DFT results

HgAg$_2$GeSe$_2$Te$_2$ [Fmm2], +1.5% uniaxial strain along [100] / GGA-PBEsol / volume: 29 Å³/atom
MoHgSr$_2$O$_6$ [I4/m] / HSE / volume: 14 Å³/atom
FeMnNb$_4$Ta$_4$ [Cmmm], +2.4% uniaxial strain along [010] / GGA-PBEsol / volume: 16 Å³/atom
ordered In$_{0.75}$Ga$_{0.25}$P [R3m] / PET-OMat-S (machine-learned potential) / volume: 25 Å³/atom
NiAs-type MgSe [P63/mmc], +3% biaxial strain in the (0001) plane / LAK / volume: 22 Å³/atom
Hg$_4$Zn$_2$Se$_5$Te [P3m1] / r²SCAN / volume: 28 Å³/atom
In$_2$ZnPt [P6$_3$/mmc] / HSEsol / volume: 19 Å³/atom
MnP-type NiSi [Pnma] / SOGGA / volume: 12 Å³/atom [experimental value: volume 12.10 Å³/atom (diffraction)]
ReNbSe$_2$Te$_2$ [P3m1] / BEEF-vdW / volume: 25 Å³/atom
triclinic Si2Sb2TeSe5 [P1], under an applied pressure of 1 GPa / HSE06+D3(BJ) / volume: 25 Å³/atom
MoTi$_3$ [Amm2] / PET-OMat-S (machine-learned potential) / volume: 17 Å³/atom
La$_2$Ge$_2$Se [R$\bar{3}$m], at 6 GPa / r²SCAN / volume: 24 Å³/atom